{"formula": "monoclinic Cs3F5KRb", "sg": "Cm", "xc": "HSE06", "remark": "doubtful", "directional harmonic mean hole mass ⟨1/mh*⟩⁻¹ [m_e]": 4.654}
{"formula": "rhombohedral AsGaHgS", "sg": "R3m", "xc": "PBEsol", "remark": "without LO-TO splitting", "highest Γ-point phonon frequency [1/cm]": 317}
{"formula": "hexagonal Ba2Cl6Sr", "sg": "P-62m", "xc": "r2SCAN", "E_form [eV per atom]": -2.92}
{"formula": "MgHfPt4Zn2", "sg": "P4/mmm", "case": "on the lattice of MgHfRh4Zn2", "xc": "r2SCAN", "nearest-neighbor distance averaged over all atoms [Å]": 2.648, "average distance from the Pt site to its 8 nearest neighbors [Å]": 2.661}
{"formula": "AgZr", "sg": "P-3m1", "experiment": "AgZr (P4/nmm): volume 19.85 Å³/atom (diffraction)", "xc": "r2SCAN", "atomic volume [Å³ per atom]": 20.3}
{"formula": "monoclinic In4N3P", "sg": "Pm", "xc": "PBEsol", "atomic volume [Å³ per atom]": 17.7}
{"formula": "monoclinic Al5GaInP4Sb3", "sg": "Cm", "xc": "r2SCAN", "E_form [eV per atom]": -0.42}
{"formula": "orthorhombic AlAsGaN", "sg": "P222_1", "case": "-2% biaxial strain parallel to (010)", "xc": "PET-OMat-S (machine-learned potential)", "atomic volume [Å³ per atom]": 16.2}
{"formula": "NaNCO", "sg": "R3m", "xc": "PBEsol", "remark": "without LO-TO splitting", "highest Γ-point phonon frequency [1/cm]": 2268}
{"formula": "herzenbergite (stannous sulfide)", "case": "uniaxial [001] strain of -1%", "xc": "optPBE-vdW", "energy relative to the unstrained structure [meV atom⁻¹]": 0.166, "uniaxial tensile stress (negative in compression) [GPa]": -0.167}
{"formula": "Ti3SiC", "sg": "Pm-3m", "case": "on the lattice of Ti3GaC", "xc": "PET-OMat-S (machine-learned potential)", "remark": "without LO-TO splitting", "highest Γ-point phonon frequency [1/cm]": 672}
{"formula": "monoclinic Hf3S4Te2", "sg": "C2/m", "case": "+2% biaxial strain parallel to (100)", "xc": "r²SCAN+D3(BJ)", "DOS near EF (about ±0.2 eV) [states/eV per atom]": 0.061, "energy relative to the unstrained structure [meV atom⁻¹]": 3.747, "⟨σ∥⟩ (tension positive) [GPa]": 1.138}
{"formula": "tetragonal In5IrZr", "sg": "P4/mmm", "xc": "HSE03", "calculated bandgap [eV]": 0.00}
{"formula": "tetragonal NiPt2W", "sg": "I4/mmm", "xc": "HSE06", "remark": "without LO-TO splitting", "highest Γ-point phonon frequency [1/cm]": 223}
{"formula": "tetragonal AgMgZn2", "sg": "I4/mmm", "xc": "PET-MAD-S 1.6 (machine-learned potential)", "VRH shear modulus G [GPa]": 19.94, "E_VRH [GPa]": 54.86, "elastic stiffness coefficient c11 [GPa]": 91.76, "elastic stiffness coefficient c12 [GPa]": 72.06, "elastic stiffness coefficient c13 [GPa]": 63.78, "elastic stiffness coefficient c33 [GPa]": 83.75}
{"formula": "cubic InTi3", "sg": "Pm-3m", "xc": "r²SCAN-L", "atomic volume [Å³ per atom]": 18.0}
{"formula": "orthorhombic Au2CuNb3Zn6", "sg": "Cmmm", "xc": "MACE-MPA-0 (machine-learned potential)", "atomic volume [Å³ per atom]": 15.6}
{"formula": "hexagonal C2SSiZr4", "sg": "P-6m2", "xc": "r2SCAN", "mass density [g/cm3]": 5.866, "nearest-neighbor distance averaged over all atoms [Å]": 2.430, "lattice parameter a [Å]": 3.376, "cell parameter along the c axis [Å]": 12.88, "average distance from the Zr site to its 3 nearest neighbors [Å]": 2.320}
{"formula": "orthorhombic ordered CGe0.5Si3.5", "sg": "Imm2", "xc": "PBEsol", "atomic volume [Å³ per atom]": 16.0}
{"formula": "tetragonal HgSSe4Zn4", "sg": "I-4m2", "xc": "PET-OMAD-S+D3(BJ) (machine-learned potential)", "elastic stiffness coefficient c44 [GPa]": 34.38, "Poisson's ratio (Voigt–Reuss–Hill average)": 0.338, "isotropic aggregate VP [km/s]": 4.061, "aggregate shear-wave velocity VS [km/s]": 2.010, "θD from the mean sound velocity [K]": 239.2}
{"formula": "rhombohedral Ag2LaMg", "sg": "R-3m", "xc": "r2SCAN", "remark": "without LO-TO splitting", "highest Γ-point phonon frequency [1/cm]": 227}
{"formula": "monoclinic Ge2O9Si2Sn", "sg": "C2", "xc": "HISS", "bulk modulus B [GPa]": 115}
{"formula": "monoclinic C3Y2Zr", "sg": "C2/m", "xc": "HSE06", "DOS near EF (about ±0.4 eV) [states/eV per atom]": 0.508}
{"formula": "Rh5Pt", "sg": "P4/mmm", "xc": "MN12-L", "DOS near EF (about ±0.2 eV) [states/eV per atom]": 1.152}